How well do first-principles methods describe NdTl3 (Pm-3m)?

Lattice constant a. Calculations give 4.737 Å with GGA-PBEsol. Experiment gives 4.737 Å (diffraction).

Formation energy. Calculations give -0.392 eV/atom with r²SCAN. Measurements give -39.82 kcal/mol, or -0.4317 eV/atom (formation enthalpy, AuCu3 type, 298 K, DTA).

Volume. Calculations give 27.59 Å³/atom with r²SCAN. Experiment gives 26.57 Å³/atom (diffraction).